DFT results

| formula | space group | system | theory | remark | highest Γ-point phonon frequency [cm⁻¹] | measured |
|---|---|---|---|---|---|---|
| MgYCuGa | F-43m, #216 | - | BEEF-vdW | without LO-TO splitting | 217 | - |
| AcRhH6 | R-3m, #166 | biaxially strained by -3% in the (0001) plane | DFT (r2SCAN) | without LO-TO splitting | 2020 | - |
| Sc4PtAg3 | P4/mmm | - | PET-OMat-S (machine-learned potential) | without LO-TO splitting | 234 | - |
| Zr2CdN | Cmcm, #63 | - | hybrid DFT (HSE06) | without LO-TO splitting | 536 | - |
| alpha-stannous sulfide | Pnma, #62 | biaxially strained by +1.5% in the (001) plane | DFT (r2SCAN) | without LO-TO splitting | 295 | - |
| YRuZnSi2 | I-4m2 | - | DFT (PBEsol) | without LO-TO splitting | 417 | - |
| rutile-type zirconium(IV) oxide | - | - | rigid-ion Morse (force field) | without LO-TO splitting | 929 | ZrO2 (monoclinic, P21/c): highest zone-centre phonon = 753 cm⁻¹ (powder, Raman spectroscopy) |
| Ge6SiC | P3m1, #156 | biaxially strained by +1.5% in the (0001) plane | PET-OMAD-S (machine-learned potential) | without LO-TO splitting | 611 | - |
| MgSiAsP | I2_12_12_1, #24 | - | DFT (r2SCAN) | without LO-TO splitting | 464 | - |
| cubic rhenium(VI) oxide | Pm-3m, #221 | under 3 GPa pressure | HSEsol | without LO-TO splitting | 762 | - |
| Cd4SSe2Te | R3m, #160 | - | DFT (r2SCAN) | without LO-TO splitting | 272 | - |
| Cd7S2Se2Te3 | C2/m, #12 | - | DFT (r2SCAN) | without LO-TO splitting | 213 | - |
| B2 iron monosilicide | - | biaxially strained by +1% in the (001) plane | DFT (LDA) | without LO-TO splitting | 321 | unstrained FeSi (cubic, P213): highest zone-centre phonon = 466 cm⁻¹ (single crystal, 20 K, infrared reflectivity with Kramers-Kronig analysis) |
| CaGa2Sb2O7 | R32, #155 | - | MACE-MPA-0 (machine-learned potential) | without LO-TO splitting | 810 | - |
| aluminum orthoarsenate | I4_1md, #109 | - | PET-OMat-S+D3(BJ) (machine-learned potential) | without LO-TO splitting | 834 | - |
| YCuSnSe2S | Cc, #9 | - | DFT (PBEsol) | without LO-TO splitting | 269 | - |